Within DFT-PBE, CsFeS2 (space group Immm) is found to have a calculated energy gap of 0.78 eV.
CuO (space group P4<sub>2</sub>/mmc) was studied in DFT-PBEsol, where its elastic stiffness c13 equals 142.9 GPa, its elastic stiffness c33 equals 372.4 GPa, its elastic stiffness c44 equals 9.56 GPa, its VRH Poisson's ratio equals 0.432, its v<sub>L</sub> (polycrystal) equals 5.621 km/s and its shear sound speed (polycrystalline) equals 1.946 km/s. Experimentally, CuO (C2/c) has a Poisson's ratio of 0.31 (polycrystal, measured elastic data extrapolated to full density).
AlPO<sub>4</sub> (space group I-4) was studied in DFT-PBEsol (remark: doubtful), where its reciprocal of the direction-averaged inverse hole effective mass equals 3.903 mₑ and its VRH Poisson's ratio equals 0.089. As measured, AlPO4 (α-quartz type, P3121) has a Poisson's ratio of 0.09 (298 K, Hill average from single-crystal constants, ultrasonic pulse).
Pb<sub>2</sub>GeSe<sub>3</sub> (space group P3m1) (ordered P3m1 structure with 33% unlike-atom pairs) was studied in PET-MAD-S 1.6 (machine-learned potential), where its ΔE<sub>f</sub> equals -0.48 eV per atom.
SiGe (space group Cm) was studied in optB88-vdW (remark: doubtful: it includes the strain energy of another functional's geometry), where its relative energy E<sub>rel</sub> (reference: Pmma ordering) equals 0.899 meV atom⁻¹.
Within DFT-PBEsol, a two-dimensional crystal of GeSb<sub>2</sub>SeTe<sub>3</sub> (+4% in-plane biaxial strain) is found to have a calculated E<sub>g</sub>^dir of 0.590 eV.
Within PBE+D3(BJ), LiVNI (space group P-6m2) (remark: doubtful) is found to have an atomic volume of 13.8 A^3/atom.
Within PET-OMAD-S (machine-learned potential), LiPtInGa (space group F-43m) is found to have a minimum optical phonon frequency ω<sub>min</sub> at the Γ point (imaginary modes negative) of 118.6 cm⁻¹.
Within DFT-PBEsol, β-Si3N4 (space group P63/m) (at 20 GPa) is found to have a ΔV/V<sub>0</sub> of -6.962 %.
BaGaGeH (space group P3m1) (+4.5% biaxial strain in the (11-20) plane) was studied in PET-OMat-S (machine-learned potential), where its atomic volume equals 23.3 A^3/atom.
fcc La was studied in DFT-PBEsol, where its bulk modulus K equals 26 GPa. When it is measured, the bulk modulus is 24.8 GPa (fcc).
Au2AgSb (space group P-6m2) was studied in DFT-PBEsol (remark: doubtful), where its nearest-neighbor distance averaged over all atoms equals 2.763 angstrom, its unit-cell edge length a equals 4.199 angstrom and its lattice constant c equals 5.559 angstrom.
Within DFT-PBE, HfO<sub>2</sub> (space group P4<sub>2</sub>/nmc) (remark: without LO-TO splitting) is found to have an ω<sub>max</sub>(Γ) of 659 cm⁻¹. Experimentally, HfO2 (P21/c) has a highest zone-centre phonon of 773 cm⁻¹ (Raman scattering).
SiC (space group Cm) was studied in PW91, where its calculated energy gap equals 0.00 eV. Measurements on SiC (phase not stated) find a band gap of 3.0 eV (300 K, hexagonal polytype, c = 15.117 A).
WS<sub>2</sub> (space group P6<sub>3</sub>/mmc) (+2% axial strain in the [11-20] direction) was studied in PBE+D3(BJ), where its lattice constant c equals 12.11 angstrom, its mass density equals 7.772 g/cm3, its nearest-neighbor distance averaged over all atoms equals 2.402 angstrom, its distance from sulfur to the closest atom in its first coordination shell equals 2.402 angstrom, its first-shell S bond distance (max.) equals 2.418 angstrom and its average strain perpendicular to the loading direction equals -0.342 %. Experiment gives unstrained WS2 (2H, P63/mmc) a = 3.153, c = 12.323 Å (X-ray diffraction). Experiment gives unstrained WS2 (C7, P63/mmc) a density of 7.5 g/cm³.
YPdBi (space group F-43m) (constrained to the YNiBi lattice) was studied in DFT-r2SCAN, where its polycrystalline shear modulus in the Voigt-Reuss-Hill approximation equals 55.76 GPa, its Young's modulus E in the Hill approximation equals 147.6 GPa, its elastic stiffness c11 equals 213.1 GPa, its elastic stiffness c12 equals 102.2 GPa and its elastic stiffness c44 equals 55.96 GPa.
tetragonal TlTcO<sub>4</sub> was studied in DFT (LDA), where its ΔE<sub>f</sub> equals -1.69 eV per atom.
Sr<sub>2</sub>RuTiO<sub>6</sub> (space group P4/mmm) (ε<sub>biax</sub> = +0.8% in the (001) plane) was studied in DFT-PBE, where its ε<sub>zz</sub> (z normal to the (001) plane) equals -0.494 %.
Within DFT-r2SCAN, 3R-MoSSe (space group R3m) (-1% axial strain in the [11-20] direction) (remark: doubtful) is found to have a CBM effective mass of 0.57 mₑ.
Within HSE06@PBE, rutile SnO<sub>2</sub> (+1% axial strain in the [100] direction) is found to have a calculated energy gap of 2.71 eV. As measured, unstrained SnO2 (P42/mnm) has a band gap of 3.6 eV (bulk).
Within r²SCAN+rVV10, YAl<sub>2</sub>BN<sub>4</sub> (space group Cm) (at p = 6 GPa) is found to have an atomic volume of 9.5 A^3/atom.
A sheet of WCrO6 (on the lattice of WMoO6) was studied in DFT-PBE (remark: doubtful), where its electron affinity equals 8.25 eV.
Within MACE-MPA-0 (machine-learned potential), PdAu<sub>4</sub> (space group C2/m) (+3% biaxial strain parallel to (010), zero out-of-plane strain) is found to have an elastic strain energy of 26.10 meV atom⁻¹ and a half-trace of the in-plane stress tensor (compression negative) of 7.266 GPa.
WMo<sub>3</sub>Co<sub>4</sub> (space group P-6m2) was studied in DFT-PBE, where its atomic volume equals 13.3 A^3/atom.